Calculations on rhombohedral Ir3Te8 with PBEsol yield a bulk modulus of 79 GPa.

With EAM (force field), we obtain for MoAl5 in Amm2 a volume of 17.1 Å³ per atom. When MoAl5 (R-3c) is measured, the volume is 15.47 Å³/atom (diffraction).

Calculations on tungsten diboride in Pmmn with rev-vdW-DF2 yield a density of states within about 0.2 eV of the Fermi level of 0.162 states/eV per atom.

Calculations on Sn2ZrF8 in C2/m (under biaxial strain of +2.4% in the (001) plane, other dimensions fixed) with DD-RSH-CAM yield a theoretical smallest direct gap of 7.210 eV.

With PBEsol, we obtain for HfAu2 in I4/mmm (remark: without LO-TO splitting) a top optical phonon of 148 cm⁻¹.

With r2SCAN, we obtain for Ti6HfNb2In3 in Cmmm (-2.4% biaxial strain in the (001) plane) a theoretical band gap of 0.00 eV.

With DSH, we obtain for FeO4 in I-42m (at p = 6 GPa) a theoretical smallest direct gap of 2.339 eV.

Calculations on Al5PAs2Sb2 in Imm2 with PBEsol (remark: without LO-TO splitting) yield a top optical phonon of 414 cm⁻¹.